Computed values

| compound | space group | observed | method | bulk modulus [GPa] |
|---|---|---|---|---|
| Cs2Te2Zn | P-4m2 | - | r2SCAN+rVV10 | 21 |
| C2NbW | P63/mmc | - | DFT-r2SCAN | 349 |
| Os2SiZr | Fm-3m | - | DFT-r2SCAN | 262 |
| Sn(PO4)(OH)·H2O | P-1 | - | DFT-r2SCAN | 54 |
| Bi2MnY | P4/nmm | - | DFT-r2SCAN | 60 |
| Na2O9Ti4 | P-1 | - | r2SCAN+rVV10 | 99 |
| CoPdPt2 | P4/mmm | - | DFT-r2SCAN | 220 |
| β-MoSi2 | P6222 | MoSi2 (tetragonal, I4/mmm): bulk modulus 188.7 GPa (298 K, about 95% dense, 5.966 g/cc) | DFT-r2SCAN | 222 |
| MoP2 | Cmc21 | bulk modulus 238 GPa (equation-of-state fit to compression data) | DFT-r2SCAN | 182 |
| InNaNb4 | P4/nmm | - | r2SCAN+rVV10 | 58 |
| Ti3Au2N2 | P-3m1 | - | DFT-r2SCAN | 187 |
| Ga2LaPt3 | P6/mmm | - | DFT-r2SCAN | 160 |